| Crystal | Symmetry | Case | Method | Remark | Result | expt. |
|---|---|---|---|---|---|---|
| Ti2ZrCN2 | P3m1, no. 156 | - | LDA | - | density of states within about 0.2 eV of the Fermi energy 0.369 states/eV per atom | - |
| zinc blende aluminum nitride | - | - | LDA | - | Γ-point frequency of the computational cell's topmost phonon branch 720.6 cm^-1 | - |
| dhcp cobalt | P6_3/mmc, no. 194 | (0001) slab, 13.9 Å thick layer | PBEsol | - | WF 5.13 eV | Co (hcp, P63/mmc): work function 5.1 eV ((0001) face, 300 K, photoemission) |
| InGaS2 | R3m | - | PET-OMat-S+D3(BJ) (machine-learned potential) | - | V/N 23.7 Å3/atom | - |
| eta-AuSn4 | Ccce, no. 68 | - | SevenNet-0 (machine-learned potential) | - | V/N 26.5 Å3/atom | AuSn4 (Aea2): volume 24.84 Å³/atom (diffraction) |
| Ge4SSeTe2 | Cm | (010) surface, 8.0 Å film | HSE06@PBE | - | IP 4.89 eV | - |
| Ga3AlAs4 | Amm2, no. 38 | Ge at the Al position, with 16.7% germanium | PBEsol | - | lattice parameter a 4.035 Å; lattice constant b 8.059 Å; cell parameter along the c axis 11.41 Å; doped-site bond distance d_avg, averaged over the 4 nearest neighbours 2.475 Å; relative variation of the volume per atom 0.826 % | - |
| SnGeSe2 | R3m, no. 160 | (11-20) slab, 6.2 Å thick layer | optB88-vdW | - | E_vac − E_CBM 4.33 eV | - |
| In3GaSb4 | P-43m | - | revTPSS | - | formation energy referenced to the F-43m phases of InSb and GaSb 11.01 meV atom⁻¹ | - |
| zinc blende mercury selenide | F-43m, no. 216 | - | PBEsol | - | Γ-point frequency of the computational cell's topmost phonon branch 167.1 cm^-1 | - |
| alpha-germanium monosulfide | - | 2D sheet, 5-layer stack | rev-vdW-DF2 | doubtful | energy of cleavage 0.47 J m-2 | - |
| CdHgSSe | P3m1, no. 156 | (11-20) slab, 8.4 Å thick layer | PBE | doubtful: it includes the strain energy of another functional's geometry | surface energy σ 0.16 J m-2 | - |
| hexagonal molybdenum phosphide | - | (11-20) slab, 6.5 Å thick layer | PW91 | - | WF 4.61 eV | - |
| L12 trinickel silicide | - | (111) slab, 10.1 Å thick layer | PBE | - | surface energy σ 1.89 J m-2 | - |
| FeCoPt | Imm2, no. 44 | - | EAM (force field) | - | lowest zone-center optical phonon frequency (negative if imaginary) 107.9 cm^-1 | - |
| LaSbOSe2 | P4/nmm, no. 129 | (100) slab, 8.1 Å thick layer | PBE | - | mean distance to the closest neighbouring atom 2.483 Å; slab thickness d between the centres of the outermost atoms 6.787 Å; minimum nearest-neighbour distance 2.281 Å | - |